Simulation summary

At the HISS level, Al5As3Sb2 (R3m) shows a theoretical E_gap of 1.6 eV.
According to SevenNet-l3i5 (machine-learned potential), strontium iridium phosphide (SrIr₂P₂) (P3₂21) has a mean atomic volume of 19 Å^3/atom.
According to TM, WV3C4 (Pmm2) has a ΔE_f of -0.2 eV atom⁻¹.
At the DFT (PBEsol) level, intermetallic TiCoPtAl (I4̄m2) (remark: doubtful: the average over energy may be far from the value at the Fermi level itself, and can even change the other way) shows an electronic density of states near the Fermi level (within about 0.2 eV) of 0.484 states/eV per atom.
According to PBEsol+D3, silver indium iodide (AgInI₄) (I4̄) (remark: without LO-TO splitting) has an ω_max(Γ) of 183 cm⁻¹.
At the DFT (r2SCAN) level, silver tin telluride (AgSn₂Te₃) (Immm) (under uniaxial strain of +3% in the [010] direction) shows an electronic density of states near the Fermi level (within about 0.2 eV) of 0.379 states/eV per atom, a ΔE vs. the undeformed cell of 6.974 meV per atom and an axial stress under uniaxial loading (tensile positive) of 2.360 GPa.
At the DFT (r2SCAN) level, Al₃In₃NP₅ (P3m1) (under uniaxial strain of +1.5% in the [11̄00] direction) shows a strain averaged over the two transverse directions of -0.397 %.
At the optB88-vdW level, gold indium gallium telluride (Au₂InGaTe₄) (P1) (remark: doubtful: it includes the strain energy of another functional's geometry) shows a ΔE_f of -0.1 eV atom⁻¹.
According to GLLB-SC, strontium lead sulfide (Sr₄PbS₅) (I4/m) has a theoretical E_gap of 3.9 eV.
According to PET-OMat-S (machine-learned potential), magnesium cadmium mercury sulfide (MgCd₂HgS₄) (I4̄2m) (-0.5% (001) biaxial strain) has a ΔE vs. the undeformed cell of 0.196 meV per atom and a half-trace of the in-plane stress tensor (compression negative) of -0.247 GPa.
At the hybrid DFT (HSE06) level, Sc6As2PSe3 (C2/m) shows a bulk modulus of 95 GPa.
At the DFT (PBEsol) level, B2 MgAu (Pm3̄m) (+2.25% (001) biaxial strain) shows a softest optical mode frequency at q = 0 (negative if unstable) of 195.7 cm⁻¹.
According to DFT (LDA), yttrium scandium gallium nitride (YSc₃GaN₅) (R3m) has a theoretical minimum direct band gap of 1.133 eV.
At the PET-OMat-S (machine-learned potential) level, intermetallic Cd₂Ag₃ (Immm) (under uniaxial strain of -1.5% in the [001] direction) shows a softest optical mode frequency at q = 0 (negative if unstable) of 44.73 cm⁻¹.
At the hybrid DFT (HSE06) level, zinc-blende BeSe (F4̄3m) (+1.6% biaxial strain in (110), no Poisson relaxation) shows a theoretical E_gap of 3.5 eV. Measurements on unstrained BeSe (adamantine, F-43m) find a band gap of 4.3 eV (300 K).
According to DFT (r2SCAN), CaPt3B (P4mm) (on the lattice of LaPt3B) has a mean nearest-neighbour (NN) spacing of 2.309 Å and an average nearest-neighbor distance at the 16-coordinate Ca site of 3.172 Å.
According to OFR2, lithium silver tantalum oxide (LiAgTa₂O₆) (R3) has a ΔE_f of -2.4 eV atom⁻¹.
At the r2SCAN+D3(BJ) level, pyrochlore V₂Lu₂O₇ (under uniaxial strain of -2.4% in the [110] direction) shows a total magnetic moment per atom of 0.2 μB/atom. In the lab, V2Lu2O7 (Fd-3m) shows a net moment of 0.176 μB/atom (at 5 K, by magnetisation measurements, on a polycrystal).
At the hybrid DFT (HSE06) level, YZrZnCd (I4/mmm) shows an isotropic aggregate V_P of 4.353 km/s, an isotropic aggregate V_S of 2.305 km/s and a Debye temperature from elastic constants of 272.6 K.
According to SOGGA, intermetallic Ir₇Cd (Fm3̄m) has a ΔE_f of 0.2 eV atom⁻¹.
At the DFT (r2SCAN) level, Na₃AsS₄ (Pmn2₁) (remark: doubtful) shows an effective mass of electrons of 0.73 m_e.
At the DFT (PBEsol) level, In₄As₃P (Cm) shows a mean atomic volume of 27 Å^3/atom.
At the hybrid DFT (HSE06) level, Ta2AlC (R3m) shows a ΔE_f of -0.7 eV atom⁻¹.
At the DFT (r2SCAN) level, intermetallic LuAgSn (P6₃mc) shows a phonon-limited in-plane resistivity ρ_ab at 300 K of 20.23 uOhm cm, an e-ph resistivity at 300 K (I ∥ c) of 59.40 uOhm cm, a λ_e-ph of 0.102 and an electronic MFP λ_e (T = 300 K) of 25.52 nm.
According to AM05, gallium aluminum oxide (GaAlO₂) (R3̄m) has an electronic density of states near the Fermi level (within about 0.2 eV) of 0.022 states/eV per atom.
According to HSE12s, Ga₄AlP₂Bi₃ (Cm) has a mean atomic volume of 27 Å^3/atom.
At the DFT (LDA) level, ZrTiNSe (R3m) shows a theoretical E_gap of 0.0 eV.
At the r2SCAN+D3(BJ) level, ReNbSSe₃ (P3m1) shows a mean atomic volume of 20 Å^3/atom.
At the LC-ωPBE level, TaNO (I41md) (-4.5% biaxial strain in the (001) plane) shows a theoretical E_gap of 8.3 eV. Experimentally, TaNO (phase not stated) has a band gap of 2.4 eV (n-type).
According to DFT (PBEsol), Hf3NbPd8 (Immm) has a bulk modulus of 188 GPa.
At the hybrid DFT (HSE06) level, AuCuGa2Te2Se2 (C2) shows a mixing enthalpy with respect to I4̄2m AuCuGa₂Te₄ and I4̄2m AuCuGa₂Se₄ of 10.74 meV per atom.
At the r2SCAN+rVV10 level, SO3 (P21/c) (+0.75% biaxial strain in the (001) plane) shows a mean atomic volume of 13 Å^3/atom. Experiment gives unstrained SO3 (P21/c) a volume of 13.78 Å³/atom (diffraction).